Calculated properties

MgHgSeTe (11-20) surface in P3m1, 6.7 Å film by revTPSS → EA 3.98 eV
GaAlAsSb (11-20) surface in P3m1, 4.2 Å film by HSE06 hybrid DFT → EA 3.57 eV
WSSe in R3m, atomically thin sheet, 1 layer by r2SCAN meta-GGA (remark: doubtful) → EA 3.31 eV
sylvite (potassium chloride), (001)-oriented surface, 12.4 Å film by PBE0@PBE → EA 0.64 eV; vs lab value: KCl (Fm-3m): electron affinity 0.6 eV (published photoelectric threshold minus luminescence-excitation gap)
BAs in P63/mmc, sheet, 3 layers by r2SCAN+rVV10 → EA 4.83 eV
Ge7Si (001) surface in C2/m, 8.0 Å film, hydrogen-capped by DFT (PBEsol) → EA 3.42 eV
cubic boron antimonide (110) surface, 3.7 Å film by HSEsol → EA 3.90 eV
BiInSe2Te in R3m, atomically thin sheet, 3 layers by PBE+D3(BJ) (remark: doubtful) → EA 5.00 eV